Relaxed structures from a DFT study of interstitial Cl in MoS2 (P63/mmc)

They can include metastable forms and reference structures, such as a clean host or a free molecule. Learned potentials proposed many of the starting structures, and made any amorphous part.

A periodic cell (ClMo18S36, charge +1), relaxed in r2SCAN+rVV10:
55
Lattice="9.5196 0 0 4.7598 8.2442 0 0 0 12.4361" pbc="T T T"
Cl 2.389 1.382 0.013
S 7.944 0.932 1.708
S 6.358 3.672 1.704
S 9.534 3.669 1.699
S 4.779 6.414 1.708
S 7.943 6.426 1.698
S 11.113 6.417 1.697
S 4.785 0.944 1.759
S 3.21 3.673 1.76
S 1.592 0.921 1.957
Mo 7.953 4.593 3.248
Mo 12.703 7.332 3.249
Mo 6.366 1.836 3.276
Mo 9.485 1.869 3.305
Mo 4.775 4.595 3.275
Mo 11.115 4.584 3.265
Mo 6.361 7.279 3.306
Mo 9.528 7.334 3.265
Mo 3.22 1.859 3.356
S 7.93 0.906 4.83
S 6.377 3.682 4.811
S 9.523 3.7 4.827
S 4.75 6.414 4.831
S 7.966 6.4 4.828
S 11.12 6.42 4.802
S 1.581 0.914 4.859
S 4.808 0.909 4.85
S 3.191 3.711 4.85
S 3.208 1.849 7.596
S 6.378 1.859 7.625
S 9.501 1.854 7.604
S 4.8 4.595 7.624
S 11.102 4.609 7.627
S 6.357 7.298 7.606
S 9.544 7.31 7.628
S 12.691 7.327 7.643
S 7.948 4.589 7.652
Mo 1.569 0.906 9.1
Mo 3.188 3.729 9.148
Mo 4.823 0.896 9.151
Mo 7.942 0.928 9.178
Mo 6.366 3.676 9.206
Mo 9.54 3.675 9.19
Mo 4.773 6.414 9.18
Mo 7.954 6.425 9.191
Mo 11.115 6.416 9.207
S 3.197 1.845 10.501
S 6.365 1.832 10.747
S 9.522 1.821 10.695
S 4.769 4.594 10.747
S 6.338 7.335 10.695
S 7.955 4.591 10.758
S 11.125 4.583 10.756
S 9.535 7.34 10.757
S 12.71 7.337 10.751
